First-principles data

Q: What does DD-RSH-CAM give for Na2CdZn3AlGaS8 [P1]?
A: The theoretical minimum direct band gap is 4.308 eV.

Task: estimate the DD-r²SCANH result for Ca4AsS2Cl [I4/mmm, #139].
Answer: theoretical minimum direct band gap 2.724 eV

Task: estimate the HSE06 hybrid DFT result for Mg2Cd3S3Se2 [R3m].
Answer: theoretical minimum direct band gap 1.913 eV

Q: What does HSE06 hybrid DFT give for Cd4Mg2Se3STe2 [C2, #5]?
A: The theoretical minimum direct band gap is 1.776 eV.

Q: What does DD-r²SCANH give for K2Ca2BiAs [P4mm, #99]?
A: The theoretical minimum direct band gap is 2.237 eV.

Task: estimate the HSE06 hybrid DFT result for AlB2N2P [I-4m2] (at 5 GPa).
Answer: theoretical minimum direct band gap 2.307 eV

Q: What does DFT-LDA give for Cu2AlGaTe4 [I-4, #82]?
A: The theoretical minimum direct band gap is 0.702 eV.
Experiment gives Cu2AlGaTe4 (alloy, I-42d) a band gap of 1.45 eV (nanostructure).

Task: estimate the SCAN result for In2SSeTe [P2_1/m, #11] (on the lattice of Sb2SSeTe).
Answer: theoretical minimum direct band gap 0.606 eV

Q: What does GW (G0W0@HSE06) give for Ca2HgZnTe4 [R3m]?
A: The theoretical minimum direct band gap is 1.659 eV.

Task: estimate the HSE06+D3(BJ) result for Hf2SnS2Se4 [P3m1, #156] (+2% uniaxial strain along [11-20]).
Answer: theoretical minimum direct band gap 1.980 eV, strain energy 3.512 meV per atom and stress along the uniaxial loading direction (positive for tension) 2.394 GPa

Task: estimate the HSE06 hybrid DFT result for chalcopyrite BeGeN2 (+1.6% biaxial strain in the (001) plane).
Answer: theoretical minimum direct band gap 4.343 eV
Experimentally, unstrained BeGeN2 (Pmc21) has a band gap of 4.9 eV (powder, diffuse reflectance).

Q: What does HSE06 hybrid DFT give for Zn6SSe2Te3 [P3m1, #156]?
A: The theoretical minimum direct band gap is 1.438 eV.